DFT results

GGA-PBE gives rhombohedral WTiCV [R3m] a density of 9.277 g/cm³, a mean distance to the nearest neighbour of 2.287 Å, a lattice constant a of 2.951 Å, a lattice constant c of 20.98 Å and a mean distance from the V site to its 12 nearest neighbours of 2.886 Å.

GGA-PBE gives GaP [P-6m2] a density of 4.698 g/cm³, a mean distance to the nearest neighbour of 2.615 Å, a lattice constant a of 3.596 Å, a lattice constant c of 3.178 Å and a shortest distance from Ga to another atom of 2.615 Å. As measured, GaP (zinc blende, F-43m) has a density of 4.138 g/cm³.

r2SCAN+rVV10 predicts that PbGe3S4 [Pm] has a density of 5.197 g/cm³, a mean distance to the nearest neighbour of 2.451 Å, a lattice constant a of 4.396 Å, a lattice constant b of 3.731 Å, a lattice constant c of 10.78 Å and a β of the conventional cell of 90.18 °.

GGA-PBE predicts that alpha-germanium(IV) nitride has a density of 5.072 g/cm³, a mean distance to the nearest neighbour of 1.852 Å, a lattice constant a of 8.305 Å, a lattice constant c of 6.006 Å and a mean distance from the Ge site to its 4 nearest neighbours of 1.859 Å. As measured, it has a density of 5.25 g/cm³ (α) and a = 8.202, c = 5.941 Å (powder).

r2SCAN+D3(BJ) predicts that PF5 [P63/mmc] has a density of 2.811 g/cm³, a mean distance to the nearest neighbour of 1.557 Å and a mean distance from the P site to its 5 nearest neighbours of 1.561 Å.

r2SCAN+rVV10 predicts that trigonal Pb₆C₅Ge [P3m1] has a density of 9.341 g/cm³, a mean distance to the nearest neighbour of 2.325 Å, a lattice constant a of 3.816 Å, a lattice constant c of 19.39 Å and a mean distance from the Pb site to its first shell of neighbours of 2.315 Å.

PBE+D3(BJ) gives InB3N2P2 [P3m1] a density of 3.896 g/cm³, a mean distance to the nearest neighbour of 1.872 Å, a lattice constant a of 2.621 Å, a lattice constant c of 17.00 Å and a mean distance from the In site to its first shell of neighbours of 2.345 Å.

GGA-PBEsol gives Ru2Ni [P-62m] a density of 11.60 g/cm³, a mean distance to the nearest neighbour of 2.565 Å, a lattice constant a of 4.563 Å, a lattice constant c of 4.141 Å and a mean distance from the Ni site to its 12 nearest neighbours of 2.597 Å.